HfSnO₄ (space group I4₁md, No. 109) / MACE-MPA-0 (machine-learned potential) / wavenumber of the lowest-lying optical phonon at the Brillouin zone centre (negative if imaginary) 84.87 cm-1
Zr₂SSe₃, freestanding sheet, with the lattice vectors of Mo₂SSe₃ / r2SCAN meta-GGA (remark: doubtful) / near-Fermi-level density of states (DOS, window half-width ≈ 0.2 eV) 0.328 states/eV per atom
In₄GaAs₃N₈ (space group P3m1, No. 156) / PET-OMAD-S (machine-learned potential) / average volume per atom 14.5 A^3/atom
SnGeO₄ (space group P2₁/c, No. 14), (001) biaxial strain, ε = +0.8% / DFT (PBEsol) / average volume per atom 10.0 A^3/atom
Sr₂TiSnO₆ (space group P4/mmm, No. 123), applied [001]–[100] shear of +3.38% / TPSS / calculated band gap Eg 2.87 eV
Mo / DFT (PBE) / near-Fermi-level density of states (DOS, window half-width ≈ 0.2 eV) 0.624 states/eV per atom / Fermi velocity averaged over the Fermi surface 7.857 10⁵ m/s / shear modulus (VRH average) 119.6 GPa / aggregate Young's modulus Y (VRH) 311.4 GPa / elastic stiffness constant C11 466.0 GPa / elastic stiffness constant C12 159.8 GPa [observed: shear modulus = 125.6 GPa (bcc, polycrystal, 293 K), Young's modulus = 330 GPa (bcc), C11 = 460 GPa (bcc, single crystal, 298 K), C12 = 163 GPa (body-centered cubic, quoted earlier experiment)]
BaSrTi₂O₆ (space group Fm-3m, No. 225), -1.5% uniaxial deformation along [111] / BLYP / hole effective mass (harmonic mean over directions) 1.192 m₀
ZrPt₃SSe₇ (space group P3m1, No. 156) / r2SCAN+D3(BJ)-ATM (remark: doubtful: it includes the strain energy of another functional's geometry) / heat of formation -0.76 eV atom⁻¹
Si₈C₇Ge (space group Pm, No. 6) / PET-OMat-S (machine-learned potential) / shear modulus (VRH average) 144.2 GPa / aggregate Young's modulus Y (VRH) 340.2 GPa
LaYAl₂O₆ (space group I-42m, No. 121), -1.6% uniaxial deformation along [100] / HSE06@PBE / calculated min. direct gap 5.353 eV
Cs₂ClBr (space group P4/mmm, No. 123), (001) biaxial strain, ε = +1.2% / DFT-LDA / energy difference ΔE with respect to the unstrained lattice 1.474 meV atom⁻¹ / average in-plane normal stress (+ tensile, − compressive) 0.572 GPa
TaWMo (space group Fmm2), -1.5% biaxial strain in the (001) plane / MACE-MPA-0 (machine-learned potential) / energy difference ΔE with respect to the unstrained lattice 11.39 meV atom⁻¹ / average in-plane normal stress (+ tensile, − compressive) -7.461 GPa
In₂SbAs (space group P-4m2, No. 115) / DFT (PBE) / ρ 5.399 g cm⁻³ / average distance from each atom to its closest neighbor 2.743 Å / lattice parameter a 4.526 Å / unit cell dimension c 6.400 Å / average nearest-neighbor distance at the 4-coordinate Sb site 2.833 Å
SrAlGa (space group P-6m2, No. 187) / DFT (PBEsol) / wavenumber of the lowest-lying optical phonon at the Brillouin zone centre (negative if imaginary) 92.37 cm-1
SnSi₃Ge₄ (space group Pmm2, No. 25) / DFT-LDA (remark: without LO-TO splitting) / ω_max(Γ) 404 cm-1
TaMo₃N₄ (space group R-3m, No. 166), at 1.5 gigapascals / r2SCAN meta-GGA / average volume per atom 10.2 A^3/atom